First-principles data

Ti3Rh5 (Pbam, No. 55)
functional: GGA-PBE
lattice constant a: 5.407 Å
lattice constant b: 10.50 Å
lattice constant c: 4.121 Å
measured: a = 5.36, b = 10.42, c = 4.08 Å (diffraction, on the paper's own axes)

ordered In0.5Ga0.5AlO3 (R3, No. 146), Sn dopant on an In site, sublattice concentration 1/4
functional: GGA-PBEsol
substitution energy: 1.6 eV

Ti2CO2 (I-4m2, No. 119), atomically thin sheet, 3 ML
functional: PBE+D3(BJ)
cleavage energy: 0.6 J/m2

ordered PbSe0.6Te0.4 (C2/m, No. 12), (100) slab, thickness t = 12.7 Å
functional: PET-MAD-S 1.6 (machine-learned potential)
surface energy: 0.3 J/m2

ordered In0.5Al0.5Sb (P3m1, No. 156), (11-20) slab, thickness t = 8.9 Å
functional: rSCAN
electron affinity: 3.9 eV

ordered Hf0.5Ti0.5Ta2NbC4 (P-1, No. 2)
functional: RPBE
density of states within about 0.4 eV of the Fermi level: 0.321 states/eV per atom

BaAlSiH (P3m1, No. 156), (11-20) slab, thickness t = 10.8 Å
functional: r²SCAN
remark: doubtful: it includes the strain energy of another functional's geometry
surface energy: 0.8 J/m2

zirconium trisulphide (ZrS3) (P21/m, No. 11), with +2% equibiaxial strain applied parallel to (001)
functional: HSE
theoretical widest gap near the Fermi level: 2.131 eV
theoretical gap between filled and empty levels: 2.131 eV
measured: unstrained ZrS3 (monoclinic, P21/m): optical gap = 2.17 eV (single crystal, optical transmission)

ordered W0.25Mo0.75 (P4/mmm, No. 123), (110) slab, thickness t = 6.7 Å
functional: GGA-PBE
mean distance to the nearest neighbour: 2.675 Å
distance between the film's outermost nuclei: 4.349 Å
shortest distance between two atoms: 2.658 Å

cubic gallium monophosphide, (110) slab, thickness t = 7.7 Å
functional: r²SCAN
remark: doubtful: it includes the strain energy of another functional's geometry
surface energy: 0.9 J/m2
measured: surface energy = 1.9 J/m² (zinc-blende, (110) face)

TaVO5 (Pmn21, No. 31), (100) slab, thickness t = 7.5 Å
functional: HSEsol
ionization energy: 8.0 eV

GeBiSbTe4 (R3m, No. 160), atomically thin sheet, 1L nanosheet
functional: vdW-DF-cx
remark: doubtful
electron affinity: 4.9 eV